Co2SnSe3S [Cm, monoclinic] / r2SCAN / volume 24.0 A^3/atom
RbK3Mn3F11 [Amm2, orthorhombic] / r2SCAN+U / volume 16.1 A^3/atom
half-Heusler TiNiSb / r2SCAN+rVV10 / volume 17.1 A^3/atom [experimental value: volume = 16.87 Å³/atom (diffraction)]
RaCl2 [P4/nmm, tetragonal] / rev-vdW-DF2 / volume 31.7 A^3/atom
MoFe4Al8 [I4/mmm, tetragonal] / r2SCAN / volume 13.7 A^3/atom
CuMnO2F2 [Cmmm] / r2SCAN+rVV10 / volume 11.1 A^3/atom
Y3Ru2Ge3 [Cmcm, orthorhombic] / r2SCAN / volume 20.1 A^3/atom
Cs2CuSb [Cmcm, orthorhombic] / HSEsol / volume 42.7 A^3/atom